First-principles data

Formula	Symmetry	Case	Functional	Remark	Result	measured
Hf2SnS4Se2	P3m1	phosphorus atom occupying a sulfur lattice site (site 4 of 4), site fraction 1/16	DFT-LDA	doubtful: it includes the strain energy of another functional's geometry	energy of substitution 2.57 eV	-
Y3Sc3In2N8	Pm	neutral scandium self-interstitial, 32-atom host supercell, chemical potentials taken from the elemental phases	PET-OMat-S (machine-learned potential)	-	formation enthalpy 4.48 eV	-
stannite-type Cu2CdGeTe4	-	tin atom occupying a cadmium lattice site, site fraction 1/5	HSE	doubtful	computed widest band gap in the vicinity of the Fermi level 0.789 eV; computed gap between the highest occupied and lowest unoccupied levels 0.789 eV	-
Li2CaI4	C2/m	(110) surface, slab thickness = 17.3 Å	SevenNet-0 (machine-learned potential)	-	surface energy per unit area 0.14 J/m2	-
scheelite scandium orthovanadate	-	palladium atom occupying a vanadium lattice site, site fraction 1/4	r²SCAN	-	lattice constant c 10.50 Å; average distance from the dopant site to its 4 nearest neighbors 1.924 Å; relative variation of the volume per atom -0.016 %	-
RuWO5	Pmma	-	PBEsol+DMFT	-	largest long-lived d-shell local moment in the paramagnetic state 0.148 μ_B; largest instantaneous d-shell magnetic moment 1.502 μ_B	-
MgGeN2	I-42d	(110) surface, 10.0 Å film	revTPSS	doubtful: it includes the strain energy of another functional's geometry	surface energy per unit area 1.83 J/m2	-
Rb2PbSnF6	R3	sulfur atom occupying a fluorine lattice site (next to 1 Sn), site fraction 1/24	r²SCAN	doubtful: a missing or small moment may come from starting with too little spin, or none	energy of substitution 3.60 eV	-
Ba3Pd2Cu2	C2/m	(010) surface, slab thickness = 6.6 Å	PET-OMat-S (machine-learned potential)	-	surface energy per unit area 0.58 J/m2	-
TiCo	Pm-3m	rhodium atom occupying a cobalt lattice site, site fraction 1/16	GGA-PBEsol	-	cell length a 2.950 Å; average distance from the dopant site to its 8 nearest neighbors 2.602 Å; relative variation of the volume per atom 0.987 %	-
Sc3Ir2Zn	P4/mmm	(110) surface, 4.5 Å film	HSE	doubtful	DOS within ~0.2 eV of E_F 0.405 states/eV per atom	-
Sr2PoS	P4/mmm	-	HSE	-	bulk modulus B 38 GPa	-
Au3CuSn4	P-3m1	neutral gold monovacancy (site 2 of 4), 48 atoms/cell	r²SCAN	-	average outward displacement of the defect's nearest neighbors -0.120 Å; maximum host-atom displacement 0.138 Å	-
InGaAlAs3	P3m1	(11-20) surface, slab thickness = 8.2 Å	GGA-PBEsol	-	E_vac − E_VBM 5.11 eV	-
Ti3Se3S2Te	Cm	-	r2SCAN+rVV10	-	DOS within ~0.4 eV of E_F 0.331 states/eV per atom	-
ScPd6Bi	P4/mmm	-	SOGGA	-	DOS within ~0.4 eV of E_F 0.388 states/eV per atom	-
Sc2Co2Si	C2/c	-	r²SCAN	-	DOS within ~0.2 eV of E_F 0.829 states/eV per atom	-
disilver trioxide	Fdd2	-	HSE	-	cell length a 10.45 Å; lattice parameter b 12.76 Å; lattice constant c 3.802 Å; mass per unit volume 6.915 g/cc; mean nearest-neighbour distance 1.960 Å; average distance between Ag and its 4 nearest neighbours 1.997 Å	a = 10.49, b = 12.869, c = 3.664 Å (diffraction, on the paper's own axes), density 7.084 g/cm³
Ca3Bi2Sb	P6_3/mcm	-	GGA-PBEsol	-	Voigt–Reuss–Hill shear modulus 14.14 GPa; E_VRH 37.64 GPa; elastic tensor component C11 48.54 GPa; elastic tensor component C12 36.98 GPa; elastic tensor component C13 19.22 GPa; elastic tensor component C33 88.60 GPa	-
cobalt metaborate	C2/c	gallium atom occupying a cobalt lattice site, doped with 25% gallium	r²SCAN	not the ground state	cell length a 9.354 Å; lattice parameter b 5.524 Å; lattice constant c 4.406 Å; average distance from the dopant site to its 6 nearest neighbors 2.044 Å; relative variation of the volume per atom 0.542 %	-
InGaS2	P2_1/m	(010) surface, slab thickness = 11.0 Å	r2SCAN+rVV10	-	surface energy per unit area 0.39 J/m2	-
PbSn5Te6	C2/m	-	GGA-PBEsol	without LO-TO splitting	highest Γ-point phonon frequency 119 cm-1	-
Sr2Cu2CoO2S2	I4/mmm	-	GGA-PBEsol	-	cell length a 3.802 Å; lattice constant c 18.61 Å	a = 3.991, c = 17.716 Å (298 K, time-of-flight neutron powder diffraction)
Cu2HgSiSe2Te2	Fmm2	(110) surface, slab thickness = 11.8 Å	r²SCAN	-	surface energy per unit area 0.45 J/m2	-